Computed values

- YbCoIn$_{5}$ intermetallic (space group P4/mmm, tetragonal): r²SCAN (remark: metallic, and in good metals electrons carry most of the heat) bulk-to-shear modulus ratio 1.68, longitudinal speed of sound 3.66 km s⁻¹, shear wave velocity 2.11 km s⁻¹, average speed of sound 2.34 km s⁻¹, Debye temperature 249 K, minimum phonon thermal conductivity 0.56 W m-1 K-1 [measured: Debye temperature 216 K (single crystal, calorimetric, T^3 term of heat-pulse specific heat below about 6 K)]
- Ca2CeN2 (space group R-3m): r2SCAN+rVV10 average interband dielectric loss factor ε″ over the 800–2500 nm band 4.3
- Ce2Ni2Sn (space group Immm): r²SCAN cerium 5d occupation number per atom 2.4, centroid of the occupied Ce 5d PDOS (E$_{F}$ = 0) -2.20 eV, cerium 4f occupation number per atom 1.2, centroid of the occupied Ce 4f PDOS (E$_{F}$ = 0) -0.40 eV, nickel 3d occupation number per atom 8.9, centroid of the occupied Ni 3d PDOS (E$_{F}$ = 0) -1.84 eV
- copper palladium fluoride Cu$_{2}$PdF$_{8}$ (space group C2/m, monoclinic): r2SCAN+rVV10 crystallographic density D$_{x}$ 4.89 g/cm³
- ZrCu$_{2}$Zn intermetallic (space group F$\bar{4}$3m, cubic): r²SCAN Im ε$_{inter}$ at ħω = 0.5 eV 30, Im ε$_{inter}$ at ħω = 0.75 eV 36, Im ε$_{inter}$ at ħω = 1 eV 31, Im ε$_{inter}$ at ħω = 1.25 eV 25, Im ε$_{inter}$ at ħω = 1.5 eV 20, Im ε$_{inter}$ at ħω = 2 eV 13
- niobium copper germanide NbCuGe (space group I4/mmm, tetragonal): r²SCAN niobium 4d occupation number per atom 4.4, centroid of the occupied Nb 4d PDOS (E$_{F}$ = 0) -2.76 eV, copper 3d occupation number per atom 9.7, centroid of the occupied Cu 3d PDOS (E$_{F}$ = 0) -3.89 eV, germanium 4s occupation number per atom 1.3, centroid of the occupied Ge 4s PDOS (E$_{F}$ = 0) -10.07 eV
- niobium iron phosphide NbFeP (space group Pnma, orthorhombic): r²SCAN mean atoms-in-molecules (AIM) charge on Nb 1.26 e, mean atoms-in-molecules (AIM) charge on Fe -0.04 e, mean atoms-in-molecules (AIM) charge on P -1.23 e
- Pt$_{4}$Zn$_{4}$Ga$_{3}$ intermetallic (space group Immm, orthorhombic): r²SCAN volume per atom 15.6 A^3/atom
- rubidium barium vanadium fluoride RbBa$_{2}$V$_{2}$F$_{11}$ (space group I4/mmm, tetragonal): r2SCAN+U shifted to the HSE06 gap ordinary refractive index at 589 nm 1.51, n (E ∥ c, λ = 589 nm) 1.48
- Zr$_{5}$Ru intermetallic (space group C2/m, monoclinic): r²SCAN average interband dielectric loss factor ε″ over the 800–2500 nm band 42
- strontium tantalum sulfide SrTaS$_{3}$ (space group Pnma, orthorhombic): r²SCAN Sr-4d N(E$_{F}$) per eV per Sr atom 0.028, Ta-5d N(E$_{F}$) per eV per Ta atom 0.65, S-3p N(E$_{F}$) per eV per S atom 0.059
- rhodium platinum boride Rh$_{3}$PtB$_{2}$ (space group Pm, monoclinic): r²SCAN rigidity modulus 62.8 GPa, E 174 GPa, Poisson's coefficient ν 0.38, crystallographic density D$_{x}$ 12 g/cm³, modulus of hydrostatic compression 248 GPa, elastic anisotropy (universal index) 1.6